With r²SCANh, we obtain for NaBeN (space group Cmce) a volume of 10.7 Å³ per atom.

With r²SCAN+rVV10, we obtain for Ba3B14 (space group P4/mmm, #123) a volume of 12.7 Å³ per atom.

With DFT-r2SCAN, we obtain for Zr3Ir3SiB2 (space group P-62m, #189) a volume of 14.4 Å³ per atom.

Calculations on Zn4PoTe2Se (space group I-4) with HSE06+D3 yield a volume of 26.8 Å³ per atom.

With DFT-r2SCAN, we obtain for Na7O3(OH) (space group R3m, #160) a volume of 13.8 Å³ per atom.

With DFT-r2SCAN, we obtain for SrRhAsF (space group P4/nmm, #129) a volume of 18.4 Å³ per atom.

Calculations on K33OF31 (space group R3m, #160) with r²SCAN+rVV10 yield a volume of 18.7 Å³ per atom.

With DFT-r2SCAN, we obtain for YPd2Ga (space group Pnma, #62) a volume of 18.2 Å³ per atom.

With HSE06+D3, we obtain for AlTe (space group R-3m) a volume of 29.5 Å³ per atom.

With r²SCAN+rVV10, we obtain for Rh3In3Bi4 (space group Im-3m) a volume of 22.8 Å³ per atom.

With r²SCAN+rVV10, we obtain for Sc2TeSe2 (space group C2, #5) a volume of 25.6 Å³ per atom.

Calculations on Sr2Rh4B (space group I4/mmm, #139) with DFT-r2SCAN yield a volume of 19.6 Å³ per atom.

With DFT-r2SCAN, we obtain for half-Heusler ScAuSn (space group F-43m, #216) a volume of 22.5 Å³ per atom. In the lab, it shows a volume of 22.04 Å³/atom (diffraction).

Calculations on ZnIn2GeP4 (space group I-42m, #121) with r²SCAN+rVV10 yield a volume of 22.5 Å³ per atom.

With r²SCAN+rVV10, we obtain for CaFe4(AsO4)2(SO4)4 (space group P1, #1) a volume of 12.8 Å³ per atom.

Calculations on LiAsF6 (space group R-3, #148) with DFT-r2SCAN yield a volume of 11.6 Å³ per atom.

With r²SCAN+U+rVV10, we obtain for MnSbS2Br (space group C2/m, #12) a volume of 23.2 Å³ per atom. In the lab, it shows a volume of 23.38 Å³/atom (diffraction).

With DFT-r2SCAN, we obtain for FeCo3B4 (space group Pm) a volume of 7.7 Å³ per atom.

With DFT-r2SCAN, we obtain for Eu4Hf13N21 (space group C2/m, #12) a volume of 12.8 Å³ per atom.

Calculations on LaPd2Ge (space group Pnma) with DFT-r2SCAN yield a volume of 19.9 Å³ per atom.

With DFT-r2SCAN, we obtain for TaAsO4 (space group P21/c, #14) a volume of 13.6 Å³ per atom.

With DFT-r2SCAN, we obtain for Ti2PdBi (space group I4/mmm, #139) a volume of 22.3 Å³ per atom.

With DFT-r2SCAN, we obtain for ZnTi2O4F2 (space group C2) a volume of 11.4 Å³ per atom.

Calculations on Ru2In3 (space group I4/mmm, #139) with r²SCAN+rVV10 yield a volume of 17.4 Å³ per atom.